Simulation summary

| Compound | Symmetry | System | Theory | Remark | Result | experiment |
|---|---|---|---|---|---|---|
| ordered Ga0.5Al0.5P | P-4m2 | +1% (001) biaxial strain, out-of-plane dimension fixed | GGA-PBE | - | average distance from each atom to its closest neighbor 2.397 Å; minimum first-shell coordination distance d_min of P 2.395 Å; distance from phosphorus to the furthest atom in its first coordination sphere 2.405 Å | - |
| SrHg2As2 | P-3m1 | - | SevenNet-l3i5 (machine-learned potential) | - | volume per atom 27.1 Å³ per atom | - |
| ZrMoSi4 | P2 | - | MACE-MPA-0 (machine-learned potential) | - | volume per atom 15.0 Å³ per atom | - |
| rhombohedral BiAlO3 | R3c | -2.25% biaxial strain in the (0001) plane | PET-OMAD-S+D3(BJ) (machine-learned potential) | - | volume per atom 10.4 Å³ per atom | - |
| ordered Hf0.5Zr0.5O2 | Pc | 1.5 GPa | r²SCAN | - | CBM effective mass 1.59 m_e | - |
| ScRe6Ge6 | P6/mmm | - | MACE-MPA-0 (machine-learned potential) | - | compression modulus 210 GPa | - |
| NaMgBO3 | C2/c | - | r²SCAN | - | volume per atom 9.8 Å³ per atom | volume = 10.02 Å³/atom (295 K, diffraction) |
| Cd2ZnTe3 | P3m1 | - | PET-OMAD-S (machine-learned potential) | - | G_Hill 16.79 GPa; E_Hill 44.52 GPa; elastic stiffness c11 67.50 GPa; elastic stiffness c12 30.58 GPa; elastic stiffness c13 27.99 GPa; elastic stiffness c33 76.13 GPa | - |
| MnBC | P-6m2 | - | GGA-PBE | - | lattice constant a 2.774 Å; lattice parameter c 3.704 Å; density ρ 5.229 g/cm^3; average distance from each atom to its closest neighbor 1.884 Å | - |
| RhCd2 | P4/mmm | +1.6% (001) biaxial strain | GGA-PBEsol | - | min. optical phonon freq. at Γ (imag. as negative) 79.55 1/cm | - |
| Ni2HgSn | P6mm | - | GGA-PBE | - | mean density of states in a window of roughly ±0.4 eV centred on E_F 0.638 states/eV per atom | - |
| ordered HfGe0.5Si0.5O4 | I-4 | - | LDA | doubtful | m_h* (harmonic average over directions) 1.422 m_e | - |
| GeSi5 | P3m1 | -2% uniaxial strain along [0001] | GFN1-xTB (tight binding) | - | calculated band gap 0.30 eV | - |
| EuCaTi2O6 | P4/mmm | - | MACE-MPA-0 (machine-learned potential) | - | elastic stiffness c44 97.03 GPa | - |
| Hf2Zr2C3N | R-3m | -2.4% biaxial strain in the (0001) plane | SevenNet-l3i5 (machine-learned potential) | - | strain energy E_s 22.29 meV atom⁻¹; mean in-plane stress (negative in compression) -12.09 GPa | - |
| CdCr2Se4 | Fd-3m | using the CuCr2Se4 cell parameters | GGA-PBE | - | net magnetic moment μ 0.86 μB/atom | unstrained CdCr2Se4 (Fd-3m): saturation moment per atom = 0.8543 μB (magnetometry) |
| ordered Ge0.25Si0.75 | Fmm2 | uniaxial strain ∥ [001]: -1% | GFN1-xTB (tight binding) | - | volume per atom 23.6 Å³ per atom | - |
| Li2BiSbS4 | Pmma | - | r²SCAN+rVV10 | - | volume per atom 20.5 Å³ per atom | - |
| Y2Fe2AlSb | Amm2 | - | GGA-PBE | doubtful: it includes the strain energy of another functional's geometry | ΔE_f -0.33 eV/atom | - |
| CuBiSCl2 | Cmcm | - | HSE06 | - | calculated band gap 1.62 eV | band gap = 1.44 eV (polycrystal, optical transmission) |
| SnSSe | - | sheet | GGA-PBEsol | doubtful | valence band maximum below the vacuum level 6.31 eV | - |
| ordered W0.5Mo0.5SeTe | Cm | uniaxial strain ∥ [010]: -1.2% | rev-vdW-DF2 | - | lattice constant a 28.14 Å; b lattice parameter 3.376 Å; lattice parameter c 5.914 Å; density ρ 8.377 g/cm^3; average distance from each atom to its closest neighbor 2.604 Å; minimum first-shell coordination distance d_min of Mo 2.543 Å | - |
| WNb2Mo3Co7 | R3m | - | GGA-PBE | - | mean density of states in a window of roughly ±0.4 eV centred on E_F 1.181 states/eV per atom; spin polarization near E_F -6.67 %; maximum atom-resolved spin moment 1.036 μB | - |
| TaW2MoSe8 | Pmm2 | - | GFN1-xTB (tight binding) | - | compression modulus 54 GPa | - |
| TaHfS2Se2 | P-6m2 | using the TaMoS2Se2 cell parameters | rev-vdW-DF2 | - | average distance from each atom to its closest neighbor 2.547 Å; mean distance d_avg of the 6 nearest atoms from the Hf site 2.623 Å | - |
| BiInSb2Te6 | R3m | - | r²SCAN+D3(BJ) | doubtful: the gap is so narrow that the bands may be crossed or inverted | calculated band gap 0.12 eV | - |
| Ba3ZnP2S | P4/mmm | 0.5 GPa | PET-MAD-S 1.6 (machine-learned potential) | - | min. optical phonon freq. at Γ (imag. as negative) 36.33 1/cm | - |
| ordered Si0.5Ge0.5 | R-3m | uniaxial strain ∥ [11-20]: +2% | GFN1-xTB (tight binding) | - | min. optical phonon freq. at Γ (imag. as negative) 64.48 1/cm | - |
| ScGa4BN6 | P3m1 | - | LDA | - | m_h* (harmonic average over directions) 0.707 m_e | - |
| alpha-Zr | P63/mmc | [0001], [1-100] shear strain component = +3.38% | GGA-PBEsol | - | mean density of states in a window of roughly ±0.2 eV centred on E_F 1.021 states/eV per atom; mean magnitude of the group velocity on the Fermi surface 3.272 10⁵ m/s; strain energy E_s 1.663 meV atom⁻¹; shearing stress (τ) 0.742 GPa | - |
| MgBe2P2 | P-3m1 | -2.4% uniaxial strain along [11-20] | LDA | - | volume per atom 13.6 Å³ per atom | - |
| Sn2GePb5 | Pmm2 | +3% (001) biaxial strain | GGA-PBEsol | - | volume per atom 37.4 Å³ per atom | - |